DFT results

| Formula | Space group | System | observed | Method | Remark | Result |
|---|---|---|---|---|---|---|
| IrBa₂O₆ | Fm3̄m | (1 1 1)-oriented surface, 14.0 Å thick layer | - | r2SCAN meta-GGA | - | surface energy 0.35 J/m2 |
| AlRu₅Ti₄ | P4/mmm | (1 0 1)-oriented surface, 6.0 Å thick layer | - | SevenNet-0 (machine-learned potential) | - | surface energy 2.38 J/m2 |
| VTi₃Te₆ | R3̄ | neutral Te on the Ti site (Te_{Ti}) (7-fold site), calculated in a cell of 30 atoms | - | r2SCAN meta-GGA | - | density of states within about 0.4 eV of the Fermi level 0.553 states/eV per atom; spin polarisation near the Fermi level 46.94 %; net spin moment of the cell 11.57 μB; largest spin moment on one atom 2.453 μB |
| ZnCo₂Y₂ | Immm | (1 0 0)-oriented surface, 6.1 Å thick layer | - | HISS | doubtful: it includes the strain energy of another functional's geometry | surface energy 1.54 J/m2 |
| Rb3O4F | I4/mmm | (100) surface, 10.1 Å film | - | HSE12s | - | density of states within about 0.2 eV of the Fermi level 0.709 states/eV per atom |
| WMo₂TaS₈ | Imm2 | - | - | rev-vdW-DF2 | - | formation energy -1.05 eV/atom |
| Mn₂TaS₆ | C2/m | neutral missing Mn atom (VMn), calculated in a cell of 27 atoms | - | rVV10 | - | density of states within about 0.4 eV of the Fermi level 0.380 states/eV per atom; spin polarisation near the Fermi level -0.42 %; net spin moment of the cell 13.34 μB; largest spin moment on one atom 2.744 μB |
| MoO₃-II | P2₁/m | - | MoO3 (orthorhombic alpha-MoO3, Pnma): band gap 3.2 eV | r2SCAN meta-GGA | - | calculated widest gap near the Fermi level 2.335 eV; calculated gap between filled and empty levels 2.335 eV |
| normal spinel Al₂NiO₄ | - | Co-on-Ni substitution (CoNi), dopant: Co, 25% | - | HSE06 hybrid DFT | - | net spin moment of the cell 9 μB; largest spin moment on one atom 2.696 μB |
| BiTi₂ | I4/mmm | - | - | DFT-LDA | - | density of states within about 0.2 eV of the Fermi level 1.272 states/eV per atom |
| ordered In₀.₆Ga₀.₄As | C2 | (1 0 0)-oriented surface, 9.4 Å thick layer | - | r2SCAN meta-GGA | doubtful: the cells may differ in a second way, such as a distortion that only some of them made, so their differences needn't come from the stated change | ionization energy 5.09 eV |
| huntite-type Al₃ErB₄O₁₂ | - | - | - | DFT (PBEsol) | - | largest spin moment on one atom 2.872 μB |
| Hf4TaSe5Te5 | P3m1 | La substituting for Hf (site 4 of 4), 1 in 12 | - | r²SCAN+D3(BJ) | - | lattice constant a 3.842 Å; lattice constant c 32.56 Å; mean distance from the doped site to its 6 nearest neighbours 3.067 Å; change in volume per atom 1.738 % |
| Al₂Co₃Mo | P4/mmm | In-on-Al substitution (InAl), dopant: In, 25% | - | DFT (PBEsol) | - | density of states within about 0.4 eV of the Fermi level 0.671 states/eV per atom |
| Cu₂PtMn | I4/mmm | - | - | r2SCAN meta-GGA | - | net magnetic moment 1.09 μB/atom |
| MnK₂Cl₄Br₂ | I4/mmm | - | - | r2SCAN meta-GGA | - | largest spin moment on one atom 3.063 μB |
| Ru₂YGeSi | - | (100)-cut slab, thickness of about 8 Å, with substitution of the outermost Ru by Fe | - | DFT (PBEsol) | - | density of states within about 0.2 eV of the Fermi level 0.797 states/eV per atom; spin polarisation near the Fermi level -29.03 %; largest spin moment on one atom 2.196 μB |
| SnPt₂U | P6₃/mmc | - | - | DFT (PBEsol) | - | density of states within about 0.2 eV of the Fermi level 1.584 states/eV per atom; spin polarisation near the Fermi level 43.67 %; largest spin moment on one atom 1.167 μB |
| GaNiZr | P6̄2m | Hf-on-Zr substitution (HfZr), 1-in-9 replacement | - | HSE06 hybrid DFT | - | substitution energy 0.09 eV |
| Mg3Ru2PtSn3 | P-62m | (10-10) surface, 6.5 Å film | - | r2SCAN meta-GGA | doubtful | density of states within about 0.2 eV of the Fermi level 0.599 states/eV per atom |
| SnK₂Br₄ | C2/m | (1 0 0)-oriented surface, 18.6 Å thick layer | - | N12 | doubtful: it includes the strain energy of another functional's geometry | surface energy 0.09 J/m2 |
| Pt₂Mo | Immm | (0 0 1)-oriented surface, 12.4 Å thick layer | - | DFT (PBEsol) | - | work function 5.55 eV |
| HgBaAsF | P4/nmm | (1 0 0)-oriented surface, 4.4 Å thick layer | - | PBEsol+D3(BJ) | - | calculated band gap 0.81 eV |
| NbV2 | Fd-3m | neutral Nb vacancy, 24-atom cell | - | r2SCAN meta-GGA | - | mean outward shift of the defect site's first shell of neighbours 0.052 Å; largest shift of a host atom 0.067 Å |
| Ir₂YO₆ | P3̄1m | (112̄0)-oriented surface, 5.2 Å thick layer | - | DFT-LDA | not the ground state | density of states within about 0.2 eV of the Fermi level 0.980 states/eV per atom; largest spin moment on one atom 0.000 μB |
| C15 V₂Ta | Fd3̄m | Nb-on-Ta substitution (Nb_{Ta}), 1-in-8 replacement | - | DFT (PBEsol) | - | density of states within about 0.4 eV of the Fermi level 1.308 states/eV per atom |
| RhLaP | I4₁md | (1 1 0)-oriented surface, 5.8 Å thick layer | - | MS-PBEl | - | work function 3.14 eV |
| W2STe3 | P-3m1 | - | - | r²SCAN+rVV10 | - | lattice constant a 3.438 Å; lattice constant c 27.67 Å |
| FeNa₂Se₂ | Ibam | neutral missing Se atom (VSe), calculated in a cell of 30 atoms | - | r2SCAN meta-GGA | not the ground state | net spin moment of the cell 22 μB; largest spin moment on one atom 3.361 μB |
| Hf₃Co₂Ge₄ | C2/m | - | - | DFT-LDA | - | density of states within about 0.2 eV of the Fermi level 0.597 states/eV per atom |
| Cd₂Mg₂Cs₄SbAs₃ | Fmm2 | - | - | DFT (PBEsol) | - | mean electron effective mass 0.16 m_e |
| γ-TeO₂ | - | P-on-O substitution (PO) (next to 1 Te), dopant: P, 6.25% | - | r2SCAN meta-GGA | - | net spin moment of the cell 1 μB; largest spin moment on one atom 0.529 μB |